Computed values

Q: What does r2SCAN+rVV10 give for Th2NiAs2Po4 in Amm2, no. 38?
A: The energy above the convex hull of competing phases is 51 meV per atom and the total density of states (TDOS) at E_F is 0.27 per eV per atom.

Task: estimate the r2SCAN result for Pd2CdZn in Cmmm.
Answer: mean atomic volume 15.5 A^3/atom

Task: estimate the at 0 K, PBEsol result for KBiTi2O6 in Pmc2_1, no. 26.
Answer: largest clamped electro-optic coefficient 23.16 pm/V, highest clamped EO figure of merit n³r 324.5 pm/V and largest clamped electro-optic figure of merit n³r/ε with ε along the field 11.98 pm/V

Task: estimate the r2SCAN result for LaZn2Ga2 in I4/mmm, no. 139.
Answer: resistivity ρ at 300 K 13.8 μΩ·cm

Task: estimate the r2SCAN result for KInH3 in Pm-3m, no. 221.
Answer: net magnetic moment μ 0.00 μ_B/atom

Q: What does r2SCAN give for LaSn2Bi in P4/mmm, no. 123?
A: The ΔH_f is -0.55 eV/atom.

Q: What does r2SCAN+rVV10 give for BeInN in P4/nmm, no. 129?
A: The net magnetic moment μ is 0.00 μ_B/atom.

Task: estimate the r2SCAN result for ThPtSi in I4_1md, no. 109.
Answer: ΔH_f -1.26 eV/atom

Q: What does HSE06 give for NaScS2 in P6_3/mmc, no. 194?
A: The calculated min. direct gap is 3.46 eV.

Q: What does r2SCAN+rVV10 give for CsCrI3 in C2/c, no. 15?
A: The conduction-band density of states effective mass is 6.68 m_0, the electron effective mass in the lightest direction is 1.48 m_0, the energy separation to the next conduction band at the CBM is 2.10 eV, the density of states effective mass of holes m_dh is 4.24 m_0, the hole effective mass in the lightest direction is 2.39 m_0 and the largest principal effective mass of holes is 10.75 m_0.

Q: What does r2SCAN give for LiSrIBr2 in P63/mmc?
A: The high-frequency relative permittivity is 3.10, the frequency of the softest optical mode at the Brillouin-zone center is 35 cm-1, the highest zone-centre vibrational frequency including the LO shift is 292 cm-1 and the mean polar phonon frequency is 47 cm-1.

Q: What does r2SCAN+rVV10 give for SrAs in P-62m?
A: The calculated Kane energy at the minimum direct band gap is 0.25 eV and the calculated absorption onset relative to the band gap is 1.27 eV.

Task: estimate the an optimally tuned hybrid with spin-orbit coupling result for MgZnO2 in Pmc21.
Answer: calculated band gap E_g 5.05 eV
In experiments on MgZnO2 (alloy, P63mc), the band gap is 4.5 eV (film).

Q: What does PBE give for W2Ru2Al11 in P-1, no. 2?
A: The net magnetic moment μ is 0.00 μ_B/atom.

Task: estimate the r2SCAN, at 300 K with vibrations result for SrVO2(PO4) in P2_1/c, no. 14.
Answer: vibrationally corrected r²SCAN volume at 300 K 12.84 A^3/atom
In the lab, it shows a volume of 12.65 Å³/atom (diffraction).

Q: What does r2SCAN give for Rh2IrSn in I4/mmm, no. 139?
A: The net magnetic moment μ is 0.00 μ_B/atom.